Computed values

Al₂GaSb₃ (#9) by DD-r²SCANH with spin-orbit coupling => theoretical bandgap 1.44 eV
β-disodium diuranate by r2SCAN meta-GGA => bulk modulus K 71 GPa
PdAsSe (#198) by revTPSS => volume per atom 18.9 Å³/atom; vs observed: volume = 18.87 Å³/atom (diffraction)
IrCoCa₂O₆ (#14) by r2SCAN meta-GGA => bulk modulus K 160 GPa
(001)-oriented ordered RbK₀.₁₂₅Na₁.₈₇₅SbSe₄ surface (#82) by r2SCAN meta-GGA => E_surf 0.29 J m-2
MgK₂Te₂ (#72) by derived from HSE06, and from the study of self-trapping (r²SCAN+rVV10, with the carrier's self-interaction removed), with any spin-orbit correction => theoretical bandgap with any SOC correction, minus the depth of the hole polaron level 2.52 eV
Zn₂Zr₄O (#227) by r2SCAN meta-GGA => shear modulus of elasticity 60 GPa, Young's modulus E 156 GPa
BiTe₂ (#12) by rev-vdW-DF2 => volumetric mass density 7.41 g/cm^3, energy above the convex hull of competing phases 54 meV per atom
MnYB (#129) by r²SCAN+rVV10 => formation energy per atom -0.33 eV atom⁻¹
ordered Mg₀.₅Hg₀.₂₅Zn₀.₂₅Se (#121) by a search for surface states (r²SCAN+rVV10) (remark: may differ on a face or cut of like energy) => theoretical extension of empty surface states into the gap from the conduction band edge 0.00 eV, theoretical in-gap extent of occupied surface states above the bulk VBM 0.06 eV, theoretical energy range of the band gap covered by surface states 0.06 eV
zinc blende cadmium(II) telluride by r²SCANh => theoretical bandgap 1.65 eV; vs observed: band gap = 1.44 eV (298 K)
Cr3Rh5 (Amm2) by r2SCAN meta-GGA => bulk modulus K 208 GPa
AgCuCdGeSe4 (I-4), interstitial Fe by r²SCAN, against HSE06's band edges => depth of the deepest CTL from the closest band edge 0.36 eV
(31-2)-oriented ordered Mg₀.₈Zn₀.₂O surface (#12) by r2SCAN meta-GGA => E_surf 1.03 J m-2
face-centered cubic yttrium, non-spin-polarized by r2SCAN meta-GGA => formation energy per atom 0.09 eV atom⁻¹
(130)-oriented GaHf₄N₂ surface (#63) by r2SCAN meta-GGA (remark: on (130), next to Hf) => ΔE‡_diss(H₂*, r²SCAN) 0.04 eV, energy of the H₂ dissociation transition state with the r2SCAN functional -0.34 eV